N in place of one Si atom 2.5 Å below the Si-terminated tetragonal MoSi2(112) surface by rev-vdW-DF2 (remark: metastable, as a structure with a displaced host atom lies lower) => signed vertical distance of N above the clean slab's top atoms -2.80 Å, N displacement from the ideal lattice site 0.63 Å, shortest N–Si distance 1.83 Å, shortest N–Mo distance 2.21 Å, net charge on nitrogen (Bader partitioning) -1.64 e, maximum relaxation distance of any host atom 1.12 Å
clean Cu(111) surface, reaction [C5H9O2]* + HfCp(NMe2)3 → NMe2* + [C5H9O2]Hf(C5H5)(NMe2)2* (HfCp(NMe2)3 = (cyclopentadienyl)tris(dimethylamido)hafnium) at a full inhibitor layer of pivalic acid (bound by tBuCOOH → C5H9O2* + ½ H2; 3.4 per nm²), 1.48 nm² cell, gas at 10 Pa by transition-state theory on r²SCAN+rVV10 (remark: not checked against measurements; a higher saddle may lie on the way; a surface atom is drawn up, over an unknown barrier; an unconfirmed saddle; with estimated vibrations) => log10 of the net rate per site in s⁻¹ at 150 °C, ignoring competing reactions -22.9, log10 of the net rate per site in s⁻¹ at 250 °C, ignoring competing reactions -19.0, log10 of the net rate per site in s⁻¹ at 350 °C, ignoring competing reactions -16.4
Ti substituting for one Ru atom at a depth of 2.2 Å in Ru/Si-terminated RuSi(110) (CsCl structure) by rev-vdW-DF2 (remark: this method missed its lab check on pure metals) => Ti-for-Ru substitution energy vs. solid titanium and ruthenium 0.29 eV, energy change on moving the impurity to this site from an equivalent site 4.2 Å below the surface -0.61 eV
CsCu4S3 (P4/mmm) by DFT-r2SCAN => unit cell dimension a 3.943 Å, lattice constant c 9.705 Å; vs lab value: a = 3.975, c = 9.689 Å (X-ray diffraction)
β-Si3N4(0001) with 6.0 OH per nm² and 6.0 NH per nm², after exchanging 2.0 OH per nm² for F, reaction OH(surface) + 1/2 F2(g) → F(surface) + 1/2 O2(g) + 1/2 H2(g), 1.50 nm² cell by RPBE//r²SCAN+rVV10 (remark: not checked against measurements; the starting surface has a lower form) => mean energy change of the reaction on going from zero to this coverage -0.82 eV
ruthenium thermal ALD on Ru(0001), metal precursor Ru(C5H4C2H5)2, co-reactant N2H4, doses: 10 Pa for 2 s then 100 Pa for 10 s, with 5 s purges by a mean-field microkinetic model on rev-vdW-DF2 (worse than guessing on published processes) (remark: this model missed its lab check; the model has no sink for the precursor's carbon, so any that stays limits growth; no growth of Ru, with solid C favoured; that may be false, as this functional puts deposition too far uphill) => net Ru atom uptake per ALD cycle at 100 °C 0.00 atoms/nm², net Ru atom uptake per ALD cycle at 200 °C 0.00 atoms/nm², net Ru atom uptake per ALD cycle at 300 °C 0.00 atoms/nm²
amorphous InGaZnO4 of low density (5.53 g/cm³), metal with a share of the trapped electrons at interstitial H (charge -1; with two electrons trapped on metals) by HSE06 ΔSCF on r²SCAN geometries (remark: not checked against measurements; a learned potential made the glass; most sites may ionize in a larger cell; some sites include a lasting rearrangement of the glass; most sites are probably less stable than at charge +1) => Zn 2p binding energy shift scatter (1σ, 8 sites where the selected atom is Zn) 0.20 eV
the transition state of the gas-phase protolysis Ir(C2H4)2Cp + CH3OH → Ir(C2H4)2(CH3O) + CpH, singlet path by ωB97X-D3(BJ) => length of the developing hydrogen–carbon bond 1.25 Å, forming-bond H-C Mayer BO 0.63
wurtzite Al0.67Sc0.33N co-doped with Hf on 4.17% of cation sites and C on 4.17% of anion sites, stress-free, one quasi-random Al30Sc16Hf2C2N46 cell by DFT-HSE06 (remark: not checked against measurements) => a-axis length 3.304 Å, c 4.950 Å
α-quartz SiO2 (P3_221), B-for-Si substitution neighboring an O vacancy, charge +1, C1 symmetry, local vibrational mode: the 3rd highest of 4, in a phonon gap by DFT-r2SCAN => squared amplitude of the normalized mass-weighted eigenvector on a nearby Si atom (3rd largest value among 3 such atoms) 0.02
hydroxylated monoclinic ZrO2(-111), with 4.5 bridging OH per nm², H2O adsorbed on a full inhibitor layer of butanal (bound by butanal + H* → C4H9O*; 3.0 per nm²), 1.33 nm² cell by rev-vdW-DF2//r²SCAN+rVV10 (remark: r2SCAN+rVV10 missed its lab check on layers' densities and losses) => non-dissociative adsorption energy (negative if bound) -1.17 eV
amorphous CaMgSi2O6 network, reaction Si-O + H2O → Si-OH + H-O of one molecule with one Si-O bond, at one 1.7 Å bond picked for a low transition state, with the attacked Si bonded to 5 O, and the leaving O to 2 Si at an angle of 126° to the bond by r²SCAN+rVV10 (remark: barely checked against measurements; a learned potential made the glass; other bonds change too; probably about 0.2 eV too low, to judge by coupled cluster on molecules; the search is unsure in glasses with a metal; includes the molecule's move from another atom, where it may react more easily) => energy barrier relative to the most stable pre-reaction complex at the bond 0.39 eV
Si(100)-(2×1), with one H on each dimer atom, band of the Si-H stretch of SiH bonded to three Si (4 modes per cell) at the reacting site before the step Si-H* + SiCl4 → Si-SiCl3* + HCl, 1.2 nm² cell by rev-vdW-DF2 => average bond length for the stretching mode 1.505 Å
adsorbed SiHCl3 on Mo(111) by detailed balance with unit sticking on optB88-vdW//rev-vdW-DF2 (remark: the same calculation in rev-vdW-DF2 missed its lab check on binding energies; some starts fell apart, so it may be short-lived) => log10 k_des (s⁻¹) at 200 °C 7.9, log10 k_des (s⁻¹) at 300 °C 9.2, log10 k_des (s⁻¹) at 400 °C 10.1
amorphous Ta2O5 with 4.7 OH per nm², reaction EtOH → OEt* + H* (by O-H scission; EtOH = ethanol), 1.27 nm² cell, gas at 10 Pa by transition-state theory on HSE06-D3(BJ)//r²SCAN+rVV10 (remark: r2SCAN+rVV10 missed its lab check on sticking probabilities; a lower path may exist; one patch of a glass that a learned potential made; the product can fall back, so it assumes a further step that takes 1 s; the slab has a lower form; with estimated vibrations) => log10 of the net rate per site in s⁻¹ at 150 °C, ignoring competing reactions -2.2, log10 of the net rate per site in s⁻¹ at 250 °C, ignoring competing reactions -4.2, log10 of the net rate per site in s⁻¹ at 350 °C, ignoring competing reactions -5.7, log10 of the net rate per site in s⁻¹ at 450 °C, ignoring competing reactions -6.8
Al(CH3CH(CH2)CH3)2(CH3) adsorbed on Al-terminated γ-TiAl(110) by detailed balance with unit sticking on optB88-vdW//rev-vdW-DF2 (remark: the same calculation in rev-vdW-DF2 missed its lab check on binding energies) => log10 k_des (s⁻¹) at 200 °C 7.3, log10 k_des (s⁻¹) at 300 °C 9.4, log10 k_des (s⁻¹) at 400 °C 10.9